First-principles data

Au3In2 (P-3m1); SG4; volume: 20.5 Å³ per atom
Sr2ZnH6 (I4/mmm); sX-LDA; calculated band gap: 2.02 eV
ScWN3 (Pmc2_1, #26); PET-MAD-S 1.6 (machine-learned potential); lowest optical phonon at the zone centre (negative if imaginary): 91.17 cm⁻¹
Lu3CuGeS7 (P6_3, #173), external pressure of 10 GPa; DFT (r2SCAN); volume: 17.6 Å³ per atom
Sc5SiTe4 (I4/m, #87), +4.5% biaxial strain in (001), no Poisson relaxation; hybrid DFT (HSE06); calculated band gap: 0.00 eV
C4H6Cl10Ge4 (P-1, #2), uniaxially strained by -0.5% along [010]; HSE06+D3; calculated band gap: 5.35 eV
K2MnS2 (Ibam, #72); LAK; net magnetic moment: 1.00 μB per atom
Tl2NaSmCl6 (Fm-3m, #225); SCAN+rVV10; volume: 29.1 Å³ per atom
NaCl-type NpP; hybrid DFT (HSE06); density of states within about 0.2 eV of the Fermi level: 0.609 states/eV per atom; spin polarisation near the Fermi level: 61.70 %; largest spin moment on one atom: 3.286 μB [lab value: ordered moment = 2.2 μB (for Np)]
C6H18B3Cl6N3Si3 (R3c, #161); r2SCAN+D3(BJ); elastic constant C33: 13.83 GPa; elastic constant C44: 3.99 GPa; Poisson's ratio (Hill average): 0.278
cubic TlCaF3; hybrid DFT (HSE06) (remark: doubtful: two programs disagree under PBEsol); volume: 18.1 Å³ per atom
IrNi6 (R-3m, #166); GAM; net magnetic moment: 0.71 μB per atom
LiCuGa2Te4 (I-42m, #121); PET-OMat-S (machine-learned potential) (remark: without LO-TO splitting); highest zone-center phonon frequency: 352 cm⁻¹
Pb2Mg2SSe3 (P4mm, #99), external pressure of 6 GPa; SevenNet-l3i5 (machine-learned potential); volume: 22.8 Å³ per atom
Mg2LuWO6 (R3, #146); SevenNet-0 (machine-learned potential); volume: 11.7 Å³ per atom
kesterite Ag2ZnSiS4, -1.5% isotropic strain within the (001) plane; SevenNet-l3i5 (machine-learned potential); volume: 21.2 Å³ per atom
BaPbTi2O6 (Amm2); DFT (r2SCAN); volume: 12.9 Å³ per atom
Ti2Pt3S5Se5 (P3m1, #156); r2SCAN+D3(BJ); density of states within about 0.4 eV of the Fermi level: 0.228 states/eV per atom
La4Ni6Au2SiGe7 (I-42m, #121), +2% biaxial strain in (001), no Poisson relaxation; DFT (r2SCAN); density of states within about 0.4 eV of the Fermi level: 0.551 states/eV per atom; energy relative to the unstrained cell: 10.86 meV/atom; mean in-plane stress, positive in tension: 4.653 GPa
ScFeCo (Imma); mBEEF; calculated band gap: 0.00 eV
bcc Ni; DFT (LDA); volume: 10.0 Å³ per atom [lab value: Ni (Fm-3m): volume = 10.94 Å³/atom (293 K, diffraction)]
Fe2WCSn (P4/mmm, #123), +2% isotropic strain within the (001) plane; PET-OMat-S (machine-learned potential); volume: 13.5 Å³ per atom
Ni2AgSn (Amm2, #38); DFT (PBEsol); volume: 14.3 Å³ per atom
Sr2PI (R-3m, #166), constrained to the Sr2AsI lattice; DFT (PBEsol); elastic constant C13: 14.84 GPa; elastic constant C33: 40.93 GPa; elastic constant C44: 16.23 GPa; Poisson's ratio (Hill average): 0.227; longitudinal speed of sound in a polycrystal: 3.551 km/s; transverse speed of sound in a polycrystal: 2.110 km/s